Simulation summary

Task: estimate the PET-OMAD-S+D3(BJ) (machine-learned potential) result for triclinic C₂H₁₈CdN₂O₁₂S₂ (P1̄) (at 0.5 GPa).
Answer: atomic volume 9 Å^3/atom
In experiments on C2H18CdN2O12S2 (P-1) at ambient pressure, the volume is 9.09 Å³/atom (293 K, diffraction).